Computed values

formula, symmetry, case, theory, remark, result, observed
PtTa, #38, -, LDA, doubtful: it includes the strain energy of another functional's geometry, E_f -0.52 eV atom⁻¹, -
SnCdLi2Br6, #146, -, HISS, -, computed band gap 3.66 eV, -
NiPtCu8, P4/m, "+1.6% biaxial strain in the (001) plane, other dimensions held", EAM (force field), -, wavenumber of the lowest-lying optical phonon at the Brillouin zone centre (negative if imaginary) 100.8 cm^-1, -
InMn2AgTe4, #121, +1.5% biaxial strain in the (001) plane, r²SCAN+SOC, -, net magnetic moment μ 0.00 μ_B/atom, -
TaTiCSe2, #156, -, r²SCAN+D3(BJ), -, E_f -1.03 eV atom⁻¹, -
ordered Ta0.5Nb0.5W0.5Mo0.5, #139, -1% biaxial strain in the (001) plane, GGA-PBEsol, -, wavenumber of the lowest-lying optical phonon at the Brillouin zone centre (negative if imaginary) 124.6 cm^-1, -
Al2Lu6O, #225, -, HSE03, -, bulk modulus 69 GPa, -
Al3PAsSb, #156, -, GGA-PBEsol, -, wavenumber of the lowest-lying optical phonon at the Brillouin zone centre (negative if imaginary) 51.64 cm^-1, -
PtPb3S7Te, #160, -, MACE-MPA-0 (machine-learned potential), without LO-TO splitting, top zone-centre optical mode 297 cm^-1, -
10H-SiC, P3m1, -, HSEsol, -, computed E_g^dir 4.077 eV, "SiC (cubic, F-43m): smallest direct gap 6.0 eV (300 K)"
W5Sc, #10, -, r²SCAN, -, density of states N(E) averaged over approximately E_F ± 0.4 eV 0.655 states/eV per atom, -
Ga3Ru2Sr, #191, -, OFR2, -, density of states N(E) averaged over approximately E_F ± 0.2 eV 0.733 states/eV per atom, -
ZnPt2Hf, #123, -, GGA-PBEsol, without LO-TO splitting, top zone-centre optical mode 188 cm^-1, -
Pd2HfMg, #225, +2% biaxial strain in the (111) plane, PET-OMat-S (machine-learned potential), without LO-TO splitting, top zone-centre optical mode 268 cm^-1, -
NiCuHf, #107, on the lattice of HfPdNi, GGA-PBEsol, -, resistivity ρ at 300 K 18.5 uOhm cm, -
PtPd5Ta4, #65, -, GGA-PBEsol, -, bulk modulus 224 GPa, -
RuBaAs, #129, +2% biaxial strain in the (001) plane, OFR2, -, atomic volume 28.9 Å3/atom, -
In4BP5, #160, -, LDA, -, E_f 0.01 eV atom⁻¹, -
ordered Sc0.25Ga0.25Al0.5N, #10, -, GGA-PBEsol, -, static k value 33.6, -
CuGaAl, F-43m, -, TPSS, -, atomic volume 15.7 Å3/atom, -
Cd3Se2Te, #44, -, GGA-PBEsol, without LO-TO splitting, top zone-centre optical mode 186 cm^-1, -
Li4AgNBr2, #166, -, r²SCAN, -, m_h* (harmonic average over directions) 0.990 m_0, -
HfWIn4, F-43m, -, GGA-PBEsol, -, wavenumber of the lowest-lying optical phonon at the Brillouin zone centre (negative if imaginary) -76.43 cm^-1, -
MoTiS2Te2, #187, -, HLE17, -, computed band gap 0.00 eV, -
ZnIrSc2, #225, -, LDA, -, E_f -0.73 eV atom⁻¹, -
wolframite-type TaGaO4, -, -, r²SCAN, doubtful, m_h* (harmonic average over directions) 2.116 m_0, -
In2SeCl4, #139, -, GGA-PBEsol, -, E_f -0.58 eV atom⁻¹, -
RuTiSi, #107, -, r²SCAN, -, atomic volume 13.8 Å3/atom, RuTiSi (Ima2): volume 14.16 Å³/atom (diffraction)
L21 Co2MnGe, -, at 10 GPa, GGA-PBEsol, -, wavenumber of the lowest-lying optical phonon at the Brillouin zone centre (negative if imaginary) 242.6 cm^-1, -
ordered Lu3Al0.5Ga0.5N, #225, on the lattice of Sc6AlGaN2, optB88-vdW, -, density of states N(E) averaged over approximately E_F ± 0.2 eV 0.307 states/eV per atom, -
xenotime YPO4, #141, -, HSE03, -, computed E_g^dir 7.735 eV, "optical gap 8.55 eV (powder, 7 K, exciton peak in VUV luminescence excitation spectrum)"
Ag, #225, -, r²SCAN, -, resistivity ρ at 300 K 1.8 uOhm cm, "resistivity 1.6 μΩ cm (fcc, 293 K)"